Mg4ZnO5 (R-3m) by r²SCAN → average volume per atom 9.3 Å³ per atom
Ta2CoAl3 (#166) by GGA-PBEsol → average volume per atom 14.4 Å³ per atom
ZnCuP2O7 (P1) by GGA-PBEsol → average volume per atom 11.1 Å³ per atom
L21 FeCo2Ga by mBEEF → average volume per atom 11.3 Å³ per atom; vs measured: volume = 11.80 Å³/atom (diffraction)
Sr2OPo (#129) by GGA-PBEsol → average volume per atom 27.3 Å³ per atom
Sc4PbGe3 (#8) by r²SCAN → average volume per atom 20.6 Å³ per atom
MgSc2O (R3m) by SevenNet-l3i5 (machine-learned potential) → average volume per atom 17.2 Å³ per atom
PbNb2O6 (#12) by HSE → average volume per atom 14.9 Å³ per atom; vs measured: PbNb2O6 (R3m): volume = 13.62 Å³/atom (diffraction)
In2Al2GaSb4As (#44) by r2SCAN+D3(BJ)-ATM+SOC → average volume per atom 29.8 Å³ per atom
LiO (#189), uniaxial strain ∥ [1-100]: +2% by PET-OMAD-S (machine-learned potential) → average volume per atom 8.2 Å³ per atom; vs measured: unstrained LiO (P63/mmc): volume = 8.47 Å³/atom (diffraction)
MgPd3Cu2 (P-3m1) by r2SCAN+rVV10 → average volume per atom 13.7 Å³ per atom
Be4Te3O (#215) by GFN1-xTB (tight binding) → average volume per atom 18.0 Å³ per atom
Y2Ag2TeSSe2 (#8) by r2SCAN+SOC → average volume per atom 25.2 Å³ per atom
Ru2Ni2GeSi (#99) by rev-vdW-DF2 → average volume per atom 12.7 Å³ per atom
ordered W0.5Mo0.5 (#11) by PET-OMAD-S (machine-learned potential) → average volume per atom 15.5 Å³ per atom
SbInS3 (#11) by GGA-PBEsol → average volume per atom 24.2 Å³ per atom